MgMnGe (space group P4/nmm) (-2.25% uniaxial strain along [001]) was studied in DFT-PBE, where its N(E) within ~0.2 eV of EF equals 0.590 states/eV per atom, its spin polarization around the Fermi energy equals -28.79 %, its largest atomic spin magnetic moment equals 2.173 Bohr magnetons, its E_strain equals 3.994 meV atom⁻¹ and its uniaxial stress (tension positive) equals -3.404 GPa. Experiment gives unstrained MgMnGe (P4/nmm) an ordered moment of 2.9 μB (powder, for Mn, 2 K, neutron diffraction).
Within DFT (r2SCAN), CaF2-type CoSi2 is found to have a N(E) within ~0.2 eV of EF of 0.324 states/eV per atom and a mean Fermi speed of 7.835 10⁵ m/s.
Within DFT-PBEsol, Ga2AlSb3 (space group C2/m) (-2% biaxial strain in the (001) plane) is found to have a N(E) within ~0.2 eV of EF of 0.357 states/eV per atom, an E_strain of 8.455 meV atom⁻¹ and a mean biaxial stress (tension positive) of -2.936 GPa.
Within DFT-PBE, MoSiC2 (space group P3m1) (+0.75% biaxial strain in the (0001) plane) is found to have a N(E) within ~0.2 eV of EF of 0.452 states/eV per atom, an E_strain of 1.497 meV atom⁻¹ and a mean biaxial stress (tension positive) of 2.806 GPa.
TaAg3 (space group Pm-3m) (-3% uniaxial strain along [111]) was studied in rev-vdW-DF2, where its N(E) within ~0.2 eV of EF equals 1.893 states/eV per atom.
InAlO3 (space group Pm-3m) (on the lattice of YAlO3) was studied in DFT-PBE, where its N(E) within ~0.2 eV of EF equals 0.267 states/eV per atom.
Within DFT-PBE, Hf2MoN3 (space group P-3m1) (+1.2% biaxial strain in the (0001) plane) is found to have a N(E) within ~0.2 eV of EF of 0.492 states/eV per atom and a mean biaxial stress (tension positive) of 3.832 GPa.
Within PBE+D3(BJ), WMoN2I2 (space group P-6m2) (at 5 GPa) is found to have a N(E) within ~0.2 eV of EF of 0.385 states/eV per atom.
InLa (space group Pm-3m) (on the lattice of ThLa) was studied in DFT-PBEsol, where its N(E) within ~0.2 eV of EF equals 0.627 states/eV per atom, its mean Fermi speed equals 3.505 10⁵ m/s, its Hill shear modulus equals 19.03 GPa, its E_Hill equals 49.12 GPa, its elastic stiffness coefficient c11 equals 50.35 GPa and its elastic stiffness coefficient c12 equals 33.51 GPa.
Within DFT (LDA), RuPdZn2 (space group Pmm2) (+0.5% biaxial strain in the (010) plane) is found to have a N(E) within ~0.2 eV of EF of 0.720 states/eV per atom, a mean Fermi speed of 3.614 10⁵ m/s, an E_strain of 0.508 meV atom⁻¹ and a mean biaxial stress (tension positive) of 1.391 GPa.
Within DFT (LDA), Sc2ZnPb (space group P4/mmm) (+4.5% uniaxial strain along [100], other dimensions held) is found to have a N(E) within ~0.2 eV of EF of 0.742 states/eV per atom and a mean Fermi speed of 3.004 10⁵ m/s.
Within DFT-PBEsol, PbBi (space group P4/mmm) (-3% biaxial strain in the (110) plane) is found to have a N(E) within ~0.2 eV of EF of 0.515 states/eV per atom, a mean Fermi speed of 10.90 10⁵ m/s and a mean biaxial stress (tension positive) of -0.532 GPa.
Within DFT (r2SCAN), RbB2C6 (space group Amm2) is found to have a N(E) within ~0.2 eV of EF of 0.220 states/eV per atom.
Within DFT-PBEsol, TaWCu6 (space group P-6m2) is found to have a N(E) within ~0.2 eV of EF of 0.762 states/eV per atom.
Pb2SiC (space group P-6m2) was studied in rev-vdW-DF2, where its N(E) within ~0.2 eV of EF equals 0.773 states/eV per atom and its mean Fermi speed equals 3.897 10⁵ m/s.
tetragonal perovskite PbVO3 (+0.8% biaxial strain in the (110) plane) was studied in DFT-PBEsol, where its N(E) within ~0.2 eV of EF equals 0.370 states/eV per atom, its spin polarization around the Fermi energy equals 99.97 %, its largest atomic spin magnetic moment equals 0.963 Bohr magnetons, its E_strain equals 0.401 meV atom⁻¹ and its mean biaxial stress (tension positive) equals 1.222 GPa.